Simulation summary

r²SCAN predicts that a (110)-oriented ordered CsBr0.5I0.5 surface [P4/mmm, No. 123] (6.2 Å film) has a theoretical band gap of 4.4 eV.
HSE predicts that Cu4OSe [P-43m, No. 215] has a theoretical band gap of 2.6 eV.
When NaBiS2 (alloy, Fm-3m) is measured, the band gap is 1.4 eV (nanostructure, optical absorption). revPBE+D3(BJ) predicts that a (100) slab of sodium bismuth sulfide NaBiS2 [Fdd2, No. 43] (6.1 Å film) has a theoretical band gap of 0.9 eV.
Experimentally, PbS0.5Se0.5 (alloy, Fm-3m) has a band gap of 0.33 eV (300 K). DFT-LDA predicts that Pb2SSe [Pmn21] (remark: doubtful: the gap is so narrow that the bands may be crossed or inverted) has a theoretical band gap of 0.1 eV.
PBE0@PBE gives AlBCO [P3m1, No. 156] a theoretical band gap of 3.0 eV.
In the lab, PbI2 (P-3m1) shows a band gap of 2.6 eV (300 K). DFT-LDA gives 2H-PbI2 [P-3m1] a theoretical band gap of 2.1 eV.
HSE06@PBE predicts that a (010)-oriented ordered K0.5Li0.5AuS surface [Amm2, No. 38] (11.7 Å film) (remark: doubtful: the cells may differ in a second way, such as a distortion that only some of them made, so their differences needn't come from the stated change) has a theoretical band gap of 2.7 eV.
Experiment gives BeSe (F-43m) a band gap of 4.3 eV (adamantine, 300 K). HSE06@PBE gives zinc-blende BeSe [F-43m] a theoretical band gap of 3.5 eV.
GGA-PBEsol gives the (11-20) surface of GaAlN2 [P3m1] (7.9 Å film) a theoretical band gap of 2.1 eV.
Experiment gives In0.2Ga0.8As (alloy, F-43m) a band gap of 1.13 eV (film, 300 K, direct, epitaxial single crystal on (100) GaAs, n = 1e17 to 1e18 cm-3, electroreflectance). HSE predicts that ordered In0.2Ga0.8As [I-4, No. 82] has a theoretical band gap of 1.1 eV.
GGA-PBEsol predicts that MgGeCSe [Pmm2, No. 25] (remark: doubtful: the gap is so narrow that the bands may be crossed or inverted) has a theoretical band gap of 0.0 eV.
r2SCAN+rVV10 gives a (100) slab of palladium nickel gallium arsenide PdNiGaAs [Pmn2_1, No. 31] (3.5 Å film) a theoretical band gap of 0.0 eV.
DFT-LDA gives Ge5Si [Imm2] a theoretical band gap of 0.5 eV.
Experimentally, bulk PbWO4 (I41/a) has an optical gap of 4.3 eV (exciton peak from polarized reflectivity). DFT-LDA predicts that a (001)-oriented scheelite-type PbWO4 surface [I4_1/a, No. 88] (12.3 Å film) has a theoretical band gap of 3.2 eV.
Experimentally, bulk ZnSnO3 (R-3) has a band gap of 3.7 eV (powder, optical absorption). GGA-PBE predicts that a (0001)-oriented ilmenite-type ZnSnO3 surface [R-3, No. 148] (19.1 Å film) has a theoretical band gap of 1.6 eV.
r2SCAN+SOC gives HfPdBi [I4mm] a theoretical band gap of 0.0 eV.